First-principles data

Ruddlesden–Popper Sr3Ti2O7 [I4/mmm], +1.6% biaxial strain in the (001) plane, other dimensions held / r²SCAN / lowest zone-center optical phonon frequency (negative if imaginary): -106.7 1/cm / average high-frequency dielectric constant: 4.893 / directionally averaged long-wavelength refractive index: 2.212 / refractive index difference ne − no: -0.038; vs experimental value: unstrained Sr3Ti2O7 (I4/mmm): electronic permittivity 4.7 (powder, infrared reflectivity fit)
La3N2Se [C2/m] / r²SCAN+SOC / DOS within ~0.4 eV of EF: 0.247 states/eV per atom
MnGaSi [I4/mmm, tetragonal], +1% equibiaxial strain in (001) / HSE06 / DOS within ~0.2 eV of EF: 0.201 states/eV per atom / elastic strain energy: 2.886 meV/atom / mean in-plane normal stress in the tension-positive convention: 3.467 GPa
ordered In0.5Al0.5S [I4/mcm, tetragonal] / SCAN+rVV10 / calculated band gap Eg: 0.00 eV
MgSiO3 [Ibam], +2.25% shear strain between [001] and [010] / GW (G0W0@r²SCAN) / calculated direct gap Eg,dir: 7.781 eV; vs experimental value: unstrained MgSiO3 (enstatite, Pbca): band gap 8.8 eV (300 K, normal-incidence specular reflectance)
Y3PdAg2 [C2/m, monoclinic] / LDA (VWN) / calculated band gap Eg: 0.00 eV
BeHgMg2S4 [R3m] / SevenNet-l3i5 (machine-learned potential) / bulk modulus K: 56 GPa
ordered AlAs0.25Sb0.75 [R3m, rhombohedral] / r²SCAN / mean atomic volume: 27.8 Å^3/atom
Y2SiTe [P4/mmm] / r²SCAN / lowest zone-center optical phonon frequency (negative if imaginary): 69.17 1/cm
CsRbTe2 [Pmc21], +2% biaxial strain in the (001) plane / LDA (remark: doubtful: the k-points may have missed a band edge, or a crossing of bands) / calculated band gap Eg: 0.91 eV
BaYZn [P4/mmm, tetragonal] / OFR2 / calculated band gap Eg: 0.00 eV
Na2TaBiO6 [R3, rhombohedral], under 8 GPa pressure / PBEsol / calculated band gap Eg: 1.73 eV
ordered K0.5Na0.5LiSe [P4mm, tetragonal] / DD-r²SCANH / calculated band gap Eg: 4.07 eV
Nb2B [R3m] / r²SCAN (remark: doubtful) / ωp ∥ c: 1.758 eV / (ρλ)_c: 40.77 10⁻¹⁶ Ω m²
OsTl2 [I4/mmm, tetragonal] / PBEsol / mean atomic volume: 21.2 Å^3/atom
α-Mg2C3, -1.2% equibiaxial strain in (001) / PET-OMat-S (machine-learned potential) / elastic strain energy: 2.236 meV/atom / mean in-plane normal stress in the tension-positive convention: -2.216 GPa